Computed values

r2SCAN meta-GGA run on Mg4S2SeTe [#121] (remark: without LO-TO splitting) finished: ω_max(Γ) = 318 cm⁻¹
GW (G0W0 from r2SCAN) run on Rb2AlH5 [P4/mmm] finished: computed minimum direct band gap = 5.100 eV
GGA-PBEsol run on Al5P2AsN2 [I-4m2] finished: C13 = 82.81 GPa, C33 = 151.9 GPa, C44 = 62.09 GPa, VRH Poisson's ratio = 0.280, Vickers hardness (empirical model) = 8.907 GPa, polycrystalline longitudinal elastic wave velocity v_l = 7.884 km/s
evGW0@PBEsol run on SrCaZrPbO6 [#146], under uniaxial strain of -1.6% in the [1-100] direction finished: computed minimum direct band gap = 3.974 eV
r2SCAN+rVV10 run on YAgAs [P63/mmc] finished: formation energy from the elements = -0.78 eV atom⁻¹
GGA-PBEsol run on Zn5Se4Te [#44] finished: formation energy from the elements = -0.60 eV atom⁻¹
HSE06 hybrid DFT run on barium nickelate [#186], uniaxial ε_[1-100] = +2.4%, ε_⊥ = 0 (remark: doubtful: the cells may differ in a second way, such as a distortion that only some of them made, so their differences needn't come from the stated change) finished: computed VBM–CBM gap = 3.14 eV
r2SCAN meta-GGA run on Ga5AlN6 [P3m1] finished: static dielectric constant ε_0 = 9.5
r2SCAN meta-GGA run on Be2ZnCdSe4 [#6] (remark: without LO-TO splitting) finished: ω_max(Γ) = 524 cm⁻¹
GW (G0W0 from HSE06) run on tetragonal potassium azide, under uniaxial strain of -3% in the [100] direction finished: computed VBM–CBM gap = 7.55 eV
GGA-PBEsol run on Bi2O2Se [I4/mmm], at 7.5 GPa finished: mean atomic volume = 17.0 Å3/atom [lab value: Bi2O2Se (I4/mmm) at ambient pressure: volume 18.49 Å³/atom (diffraction)]
optB86b-vdW run on Cu2CdSiSTe2Se [#8] finished: electron effective mass = 0.09 mₑ
r2SCAN+D3(BJ)-ATM run on Ba3In2O6 [I4/mmm], -1% biaxial strain in the (110) plane finished: computed minimum direct band gap = 1.955 eV
PBEsol+DMFT run on WV2C2 [#166] finished: largest paramagnetic-state d-shell local moment at long times = 0.203 μB, largest instantaneous d-shell magnetic moment = 1.790 μB, ratio of the quasiparticle effective mass to the band mass = 1.211
GW (G0W0 from r2SCAN) run on orthorhombic tin selenide [#62] finished: computed VBM–CBM gap = 1.05 eV [lab value: band gap 0.99 eV (orthorhombic (GeS-type, Pnma), single crystal, 20 K, x-polarised optical absorption)]
r2SCAN meta-GGA run on TiTa3Si2 [Fmm2], +1% biaxial strain in the (001) plane finished: maximum distance from Ti to its first-shell neighbors = 3.325 angstrom, out-of-plane strain ε_⊥ for the (001) orientation = -0.595 %
GGA-PBEsol run on In3Al2Sb5 [#119] finished: lowest optical phonon frequency at Γ (imaginary shown as negative) = 33.84 cm⁻¹, orientation-averaged phonon thermal conductivity at room temperature = 8.760 W/mK, lattice contribution to the thermal conductivity normal to the c axis at room temperature = 10.10 W/mK, directionally averaged lattice thermal conductivity at room temperature without isotope scattering = 8.812 W/mK
GGA-PBEsol run on YCo2P2 [I4/mmm] finished: magnetic moment = 0.24 μB/atom
HSE12 run on MoSeTe [#160], (0001) biaxial strain, ε = -3% finished: computed VBM–CBM gap = 1.46 eV
r2SCAN+D3(BJ) run on Ba2SrO3 [#63] finished: maximum zone-centre vibrational frequency of the computational cell = 455.6 cm⁻¹, ΔE_mix vs. P63/mmc BaO and P63/mmc SrO = 17.10 meV/atom
rVV10 run on YSc3S6 [#8] finished: formation energy from the elements = -2.05 eV atom⁻¹
GGA-PBEsol run on LiCuS [#187] finished: mean atomic volume = 15.2 Å3/atom
mBEEF run on RbNa2H3 [#71], under uniaxial strain of -0.75% in the [001] direction finished: computed minimum direct band gap = 4.076 eV
DFT-LDA run on Mo4Ir3Pt [#35] (remark: doubtful: it includes the strain energy of another functional's geometry) finished: formation energy from the elements = -0.36 eV atom⁻¹
r2SCAN meta-GGA run on Ga6AlBi7 [R3m], on the lattice of Ga6AlSb7 finished: average nearest-neighbor distance = 2.658 angstrom, average distance from the Bi site to its 4 nearest neighbors = 2.659 angstrom
r2SCAN+D3(BJ) run on Sb2OSeS [#1] (remark: doubtful) finished: directional harmonic mean hole mass ⟨1/m_h*⟩⁻¹ = 0.568 mₑ
r2SCAN meta-GGA run on Cs4Cu3AgPo4 [I-42m] finished: volumetric mass density = 6.462 g cm⁻³, average nearest-neighbor distance = 3.134 angstrom, lattice parameter a = 7.091 angstrom, c lattice constant = 17.03 angstrom, average distance between Ag and its 4 nearest neighbours = 2.977 angstrom, average distance between Cu and its 4 nearest neighbours = 2.851 angstrom
HSE06 hybrid DFT run on HfTi2S2Se4 [#156] (remark: doubtful) finished: computed VBM–CBM gap = 0.21 eV
r2SCAN+D3(BJ)-ATM run on Rb2Li2ThO4 [C2/m], +2.25% biaxial strain in the (010) plane, other dimensions held finished: strain-induced change in total energy = 6.738 meV/atom, mean biaxial stress (tension positive) = 2.836 GPa
GAM run on Cr6O [#162] finished: lowest optical phonon frequency at Γ (imaginary shown as negative) = 124.2 cm⁻¹
GGA-PBEsol run on TaZrN2 [#26] finished: mean atomic volume = 13.6 Å3/atom
optPBE-vdW run on B2NAs [Pmn21] finished: formation energy from the elements = 0.04 eV atom⁻¹